When CaMg5GaSn in C2/c is calculated with PBEsol, the lowest zone-centre optic mode frequency (negative when imaginary) is 65.74 cm-1.
When ordered Sc4As0.5P0.5Bi3 in Immm, #71 (+1% equibiaxial strain in (100)) is calculated with SevenNet-l3i5 (machine-learned potential), the energy relative to the unstrained structure is 1.412 meV per atom and the average in-plane normal stress (+ tensile, − compressive) is 0.877 GPa.
When rock-salt yttrium monoselenide is calculated with PET-MAD-S 1.6 (machine-learned potential), the V/N is 23.9 Å³ per atom. Measurements on it find a volume of 23.19 Å³/atom (diffraction).
When C7 F5 N1 in Pc, #7 is calculated with r²SCAN+rVV10, the formation enthalpy is -0.53 eV/atom.
We ran r²SCAN+rVV10+SOC on Hg2 Sn1 Te4 Zn1 in P-4m2, #115 and found that its V/N is 35.0 Å³ per atom.
When Co1 Fe4 In5 in P4/mmm, #123 is calculated with PBEsol (remark: doubtful), the density is 9.343 g/cm^3, the mean distance to the closest neighbouring atom is 2.696 Å, the lattice parameter a is 3.084 Å, the c-axis lattice parameter is 16.00 Å and the mean In-site bond distance (CN = 8) is 2.705 Å.
When In3 Pt2 in P-3m1, #164 (-3% [0001] uniaxial strain) is calculated with HSE06, the density of states N(E) averaged over approximately E_F ± 0.2 eV is 0.191 states/eV per atom.
We ran PBE0 on ordered HgS0.25Te0.75 in P-43m, #215 and found that its calculated minimum direct band gap is 0.445 eV.
We ran PBEsol on Al1 F6 Mo1 in Fm-3m, #225 and found that its maximum site-projected spin moment is 2.474 μ_B.
When InFeGaF6 in C2 is calculated with PBEsol+DMFT, the calculated bandgap is 3.87 eV.
When Au1 Bi3 Co1 Cu1 in P-3m1, #164 (at 1.5 gigapascals) is calculated with PBEsol, the V/N is 21.0 Å³ per atom.
We ran PBEsol on Cl4 Pb1 Rb2 in C2/m, #12 and found that its V/N is 31.7 Å³ per atom.